| crystal | symmetry | method | static dielectric constant κ | experiment |
|---|---|---|---|---|
| CsCl-type TlBr | - | r2SCANh | 58.1 | static permittivity 29.8 (cubic, 298 K) |
| CuSO4 | Pnma, No. 62 | r2SCAN, with HSE06's ε∞ | 7.2 | static permittivity 10.3 (293 K, anhydrous) |
| B1 BaSe | - | r2SCAN+rVV10 | 11.9 | static permittivity 10.7 |
| CsCl-type CsBr | - | BLYP | 12.2 | static permittivity 6.5 (298 K, at 2 MHz) |